Computed values

Calculations on MgZnO2 in R-3m with optB88-vdW yield a volume of 9.8 A^3/atom.
With DFT (PBE), we obtain for Na3VO4 (sodium orthovanadate) in I-42m a volume of 15.3 A^3/atom.
When unstrained Ga2O3 (C2/m) is measured, the volume is 10.44 Å³/atom (273 K, diffraction). Calculations on Ga2O3 (gallium oxide) in R-3 (-2.4% uniaxial strain along [0001]) with GFN1-xTB (tight binding) yield a volume of 10.6 A^3/atom.
Experiment gives unstrained Bi2Se3 (R-3m) a volume of 28.38 Å³/atom (diffraction). With optB88-vdW, we obtain for rhombohedral bismuth selenide (-1% biaxial strain in the (0001) plane) a volume of 30.1 A^3/atom.